Computed values

crystal, space group, case, theory, remark, result, experiment
PdPtTe2, P-3m1, "(11-20) surface, 10.5 Å film", DFT-PBE, -, average DOS within approximately ±0.2 eV of the Fermi level 0.587 states/eV per atom, -
SnBaS2, -, "slab cut parallel to the (010) plane, roughly 12 Å in thickness, outermost Ba sites occupied by Pb", r2SCAN+rVV10, -, theoretical Eg 2.1 eV, -
MnCuSb, F-43m, -, DFT-r2SCAN, not the ground state, average DOS within approximately ±0.4 eV of the Fermi level 0.309 states/eV per atom; near-EF spin polarization -2.98 %; maximum site-projected spin moment 4.248 μ_B, "ordered moment 3.9 μB (cubic, for Mn, 4.2 K)"
Sr3As4, Fdd2, "(010) slab, film 4.4 angstroms in thickness", DFT-r2SCAN, -, mean nearest-neighbour distance 2.767 Å; film thickness (nucleus to nucleus) 2.714 Å; min. internuclear distance 2.506 Å, -
TaGeSi, P3212, -, DFT-r2SCAN, doubtful, average DOS within approximately ±0.2 eV of the Fermi level 0.339 states/eV per atom, -
GaAl3P3As, R3m, "(11-20) surface, 9.7 Å film", r2SCAN+rVV10, -, ionization potential 5.8 eV, -
HInO2, Pmn21, "(100) slab, film 6.6 angstroms in thickness", HSE06@PBE, -, theoretical Eg 3.4 eV, "HInO2 (Pmn21): optical gap 3.7 eV (at an unstated temperature, by diffuse reflectance, on a powder)"
half-Heusler PtMnSb, -, "neutral Sb-on-Mn antisite defect, calculated in a cell of 24 atoms", DFT-PBE, -, average displacement of first-nearest-neighbor atoms away from the defect site 0.043 Å; max. displacement of host atoms 0.097 Å, -
Na2NiO2, C2/m, "Ga substituting for Ni, 1 in 7", DFT-r2SCAN, -, lattice parameter a 5.368 Å; unit cell dimension b 9.566 Å; unit-cell edge length c 2.866 Å; avg. dopant–NN distance (4 neighbors) 1.896 Å; lattice volume change on a per-atom basis 2.438 %, -
CuPt-ordered GaAlAs2, R3m, "(11-20) surface, 6.0 Å film", PET-OMAD-S (machine-learned potential), -, E_surf 0.7 J m-2, -
ordered Ga0.5Al0.5Sb, Cm, "(010) slab, film 5.6 angstroms in thickness", DFT-PBE, -, WF 4.4 eV, -
Sc2Te3, R-3m, "2D form, 3L", vdW-DF-cx, -, ionization potential 5.2 eV, -
Hf3AsPS3, P-6, -, DFT-PBE, -, average DOS within approximately ±0.4 eV of the Fermi level 0.182 states/eV per atom, -
MnPdTe2, P-3m1, "(10-10) surface, 3.6 Å film", DFT (LDA), doubtful: it includes the strain energy of another functional's geometry, E_surf 0.7 J m-2, -
orthorhombic CrB, -, "O-on-B substitution, substitution level 1/12", DFT-r2SCAN, doubtful: it includes the strain energy of another functional's geometry, energy of substitution 0.8 eV, -
AlYO3, R-3c, "(11-20) slab, film 5.3 angstroms in thickness", DFT-PBE, -, ionization potential 6.2 eV, -